Crystal & Space group & System & measured & Functional & Remark & Result \\
\hline
orthorhombic ScAlN2 & Amm2 & - & - & HSE & - & calculated smallest direct gap 1.779 eV \\
tetragonal Ca6MgCd3Ga2 & I4mm & - & - & SevenNet-0 (machine-learned potential) & - & Voigt–Reuss–Hill shear modulus 12.60 GPa; Hill Young's modulus EH 33.32 GPa; elastic stiffness constant C11 50.92 GPa; elastic stiffness constant C12 18.33 GPa; elastic stiffness constant C13 25.23 GPa; elastic stiffness constant C33 41.45 GPa \\
cubic TiMnCoSn & F-43m & - & - & DFT-LDA & - & atomic volume 13.1 Å3/atom \\
orthorhombic Ni6TaSb & Cmmm & - & - & r²SCAN & - & calculated E_gap 0.00 eV \\
tetragonal VPd2Au & P4/mmm & - & - & rev-vdW-DF2 & without LO-TO splitting & highest optical phonon frequency at Γ 273 cm^-1 \\
tetragonal Ta5Rh & P4/mmm & -1% biaxial strain in the (001) plane & - & HSE & without LO-TO splitting & highest optical phonon frequency at Γ 197 cm^-1 \\
tetragonal ScAu4 & I4/m & - & - & GGA-PBEsol & - & atomic volume 17.2 Å3/atom \\
triclinic MgZnCdSe2Te & P1 & - & - & vdW-DF-cx & doubtful & directionally averaged hole effective mass (harmonic mean) 0.297 m₀ \\
SnSi3 & R-3m & +1.5% biaxial strain in the (0001) plane & - & r²SCAN & - & relative change in the (0001) interplanar spacing -0.594 % \\
rhombohedral In3GaP3Sb & R3m & - & - & r²SCAN+SOC & - & E_f -0.34 eV per atom \\
orthorhombic CdZnHg2STe3 & Amm2 & - & - & PET-OMat-S (machine-learned potential) & without LO-TO splitting & highest optical phonon frequency at Γ 211 cm^-1 \\
triclinic GaPOSe2S & P1 & - & - & r²SCAN+D3(BJ) & doubtful: it includes the strain energy of another functional's geometry & E_f -0.83 eV per atom \\
orthorhombic AuAgIn3Sn & Pmm2 & - & - & r²SCAN & doubtful & mixing enthalpy with respect to P4/mmm AuAgIn4 and P4/mmm AuAgSn4 -6.471 meV per atom \\
cubic PtAlSn & F-43m & - & - & r²SCAN & doubtful & DOS within ~0.4 eV of EF 0.356 states/eV per atom \\
rhombohedral NaTi2BiO6 & R3 & - & Na0.5Bi0.5TiO3 (alloy, R3c): optical gap 3.03 eV (ceramic, direct-gap Tauc extrapolation, UV-visible Tauc plot) & HISS & - & calculated E_gap 4.59 eV \\
hexagonal Cd3SeC3 & P-6m2 & - & - & optB88-vdW & - & DOS within ~0.2 eV of EF 0.371 states/eV per atom \\
La6Cu2SiGeSe14 & P3 & -2.4% uniaxial strain along [1-100] & - & r²SCAN & without LO-TO splitting & highest optical phonon frequency at Γ 431 cm^-1 \\
tetragonal Al4SbAsBi2 & I-4 & - & - & MACE-MPA-0 (machine-learned potential) & - & bulk modulus B 51 GPa \\
monoclinic InGaSTe2 & Cc & -0.5% biaxial strain in the (001) plane & - & r²SCAN & - & atomic volume 31.7 Å3/atom \\
cubic NbCo4Al & F-43m & -1.5% uniaxial strain along [001] & - & GGA-PBEsol & - & atomic volume 11.7 Å3/atom \\
AlB2-type TaB2 & P6/mmm & - & - & GGA-PBEsol & - & DOS within ~0.4 eV of EF 0.326 states/eV per atom; free-carrier plasma energy averaged over all directions 9.196 eV; in-plane Drude plasma frequency 9.091 eV; Drude plasma energy ħω_p along the c axis 9.405 eV; ⟨ρλ⟩ (orientational average) 5.736 10⁻¹⁶ Ω m²; in-plane ρλ product 5.801 10⁻¹⁶ Ω m² \\
trigonal CdZn2Se3 & P3m1 & at 4.5 GPa & - & HISS & - & atomic volume 23.0 Å3/atom \\
tetragonal InSn & P4/mmm & - & - & r²SCAN & - & atomic volume 27.1 Å3/atom \\
tetragonal PbSi7C8 & P-4m2 & - & - & GGA-PBEsol & - & lowest zone-center optical phonon frequency (negative if imaginary) 81.35 cm^-1 \\
NiO & P42/mmc & - & NiO (Fm-3m): volume 9.08 Å³/atom (diffraction) & GGA-PBEsol & - & atomic volume 9.6 Å3/atom \\
Hf2Zn & I4/mmm & - & - & DFT-LDA & - & atomic volume 18.4 Å3/atom \\
tetragonal TiIrRh2 & P4/mmm & - & - & SOGGA & - & atomic volume 13.7 Å3/atom \\
rhombohedral BaTiO3 & R3m & -0.8% biaxial strain in the (11-20) plane & - & MACE-MPA-0 (machine-learned potential) & - & E(ε) − E(0) 1.296 meV per atom; average in-plane normal stress (+ tensile, − compressive) -1.958 GPa \\
monoclinic MgGeO3 & P2_1/m & - & MgGeO3 (Pbca): optical gap 5.68 eV (polycrystal, 295 K, diffuse reflectance) & mTASK & - & calculated smallest direct gap 5.872 eV \\
monoclinic CdAsP & C2 & - & - & r²SCAN & - & E_f -0.16 eV per atom \\
orthorhombic TiTaMo6 & Amm2 & - & - & SG4 & - & DOS within ~0.2 eV of EF 0.527 states/eV per atom \\
tetragonal Na2AuPO4 & I-42m & - & - & r²SCAN & without LO-TO splitting & highest optical phonon frequency at Γ 984 cm^-1 \\